r2SCAN+rVV10 gives Ge4 Ni4 Sc3 in Immm a K0 of 144 GPa.

r2SCAN+rVV10 predicts that Ca3PbS4 in Pmmm has a mean atomic volume of 23.8 Å³/atom.

HSE06 hybrid DFT gives Ge4Te3Se in R3m a computed smallest direct band-gap energy Eg,dir of 0.48 eV.

an optimally tuned hybrid (PBE-based, with a spin-orbit correction) predicts that cubic barium stannate has a min. direct gap minus Eg (optimally tuned hybrid DFT) of 0.38 eV.

r2SCAN+rVV10 predicts that Lu4In2O9 in P-3c1 has a mean atomic volume of 13.2 Å³/atom.

r2SCAN meta-GGA gives Ru2 Si2 Th1 in I4/mmm a spectral width of the hyperbolic region of 0.00 eV, a chroma in the L*a*b* color space of 4, a L* of 73, an a* (redness/greenness) of 0.00, a CIE b* of 4 and a lowest of the three principal plasma energies of 3.61 eV.

r2SCAN meta-GGA predicts that cubic germanium telluride has a mean atomic volume of 26.9 Å³/atom. In the lab, it shows a volume of 27.16 Å³/atom (diffraction).

r2SCAN+rVV10 gives the (211) surface plane of normal spinel magnesium indium sulfide a surface energy σ of 0.76 J/m^2.

Meep, on r2SCAN predicts that N4 Sc5 Zr1 in C2/m has an extinction ratio of the wire-grid polariser at a wavelength of 248 nm of 27.1 dB and a transmission of the wire grid at 248 nm of 47 %.

r2SCAN meta-GGA predicts that In3 S6 Sc1 in R3 has a ρ of 4.38 g/cm^3, a ΔE vs. competing phases of 38 meV per atom and a cohesive energy of 3.98 eV per atom.

Meep, on r2SCAN gives Ba2 Bi2 Cs1 O7 in I4mm an extinction ratio of the wire-grid polariser at a wavelength of 365 nm of 5.3 dB and a transmission of the wire grid at 365 nm of 79 %.

HSE06 hybrid DFT predicts that O5 Pb3 Ti1 in Pmmn has a computed smallest direct band-gap energy Eg,dir of 3.72 eV.

DFT (PBEsol) predicts that alpha-copper gallium oxide (temperature: 300) has a lattice thermal conductivity κl parallel to c at T = 300 K from Boltzmann transport calculations with the PBEsol functional of 38.59 W/(m K).

r2SCAN+rVV10 gives O3 Pb1 Rb2 in Cmc2₁ an E_form of -1.40 eV per atom.

r2SCAN meta-GGA predicts that β-NaFeO2-type cadmium germanium nitride has a mean atomic volume of 13.1 Å³/atom.

a thermal average over PBEsol's bands (fitted to HSE06's, with spin-orbit coupling) predicts that Cd1 Mg1 Te4 Zn2 in I4̄2m (carriers: electrons) has an electron conductivity effective mass (HSE06) of 0.145 m0.

r2SCAN+rVV10 predicts that Cd1 Ge2 I6 in P3̄1m has a G of 10 GPa and an E of 24 GPa.

r2SCAN meta-GGA predicts that C1 Er3 Se2 in Immm has a resistivity ρ at 300 K of 75.5 μΩ·cm.

r2SCAN meta-GGA predicts that Y2Cu17 in R-3m has a net magnetization of 0.00 μB/atom.

r2SCAN+D4 gives As1 Se4 Te1 in C2/m a ρ of 5.69 g/cm^3, a ΔE vs. competing phases of 78 meV per atom and a density of states at the Fermi level of 0.46 per eV per atom.

r2SCAN meta-GGA gives O13 Pb4 Rh1 Sb3 in R3m a K0 of 148 GPa.

r2SCAN meta-GGA predicts that the (011) surface plane of Fe1 Pa1 Sc2 in Pnma has a vacuum work function of 3.38 eV.

HSE06 hybrid DFT gives Ba2 In1 Pr1 Te5 in Cmc2₁ (remark: 4f levels left out) a computed smallest direct band-gap energy Eg,dir of 1.31 eV.

r2SCAN meta-GGA gives the (111) surface plane of L12 niobium trialuminide a vacuum work function of 4.49 eV. When NbAl3 (I4/mmm) is measured, the work function is 3.42 eV.